[r2SCAN] Y2GaTe (R-3m): volume = 27.6 Å³/atom
[HSE06] LiTl4Br3I2 (No. 12): calculated band gap = 3.27 eV
[r2SCAN] Hg3ZnSeTe3 (Cm): volume = 32.1 Å³/atom
[PET-OMAD-S (machine-learned potential)] ZnTeO4 (P2/c): volume = 11.5 Å³/atom
[PBEsol] Al4CO4 (Cmc21), -2% uniaxial strain along [010]: lowest optical phonon frequency at Γ (imaginary shown as negative) = 152.7 cm⁻¹, average electronic part of the relative permittivity = 3.376, n∞ (orientational average) = 1.837; vs experiment: unstrained Al4CO4 (orthorhombic): refractive index = 2.01 (at 589 nm, greatest principal value)
[HSE06] Ga2MoWO8F2 (No. 115), -0.8% uniaxial strain along [100]: c-axis lattice parameter = 4.066 Å, volumetric mass density = 5.253 g/cm3, mean nearest-neighbour (NN) spacing = 1.801 Å, minimum distance from F to its nearest neighbors = 1.917 Å, longest F–X distance (X = first-shell neighbor) = 2.149 Å, mean transverse strain ε_trans = 0.446 %
[rigid-ion Morse (force field)] Ca2SnO4 (No. 55), at 12 GPa: volume = 12.2 Å³/atom; vs experiment: Ca2SnO4 (Pbam) at ambient pressure: volume = 13.02 Å³/atom (diffraction)
[PET-OMat-S (machine-learned potential)] LaIrZn (No. 187): formation energy from the elements = -0.56 eV/atom
[sX-LDA] 1T-PdSe2: volume = 18.5 Å³/atom; vs experiment: PdSe2 (Pbca): volume = 21.20 Å³/atom (diffraction)
[MS2] RhPt2Zn (I-4m2): formation energy from the elements = -0.24 eV/atom
[r2SCAN] BaCaSe2 (No. 194), on the lattice of BaCaS2: calculated band gap = 1.92 eV
[SCAN+rVV10] MnGe2I6 (No. 12): volume = 35.2 Å³/atom
[r2SCAN] CsYTe2 (No. 160): volume = 40.0 Å³/atom
[optB86b-vdW] PbCrF6 (R-3), on the lattice of PbMoF6: density of states within about 0.2 eV of the Fermi energy = 0.995 states/eV per atom, spin polarization near EF = 100 %, maximum atom-resolved spin moment = 1.895 Bohr magnetons
[r2SCAN] Ga4BAs5 (No. 119), -2% uniaxial strain along [100] (remark: without LO-TO splitting): maximum zone-center phonon frequency (no LO-TO splitting) = 582 cm⁻¹
[PBEsol] NbVBr6 (I4/mmm): volumetric mass density = 3.950 g/cm3, mean nearest-neighbour (NN) spacing = 2.535 Å, lattice parameter a = 7.187 Å, c-axis lattice parameter = 10.15 Å, average distance from the Br site to its 2 nearest neighbors = 2.539 Å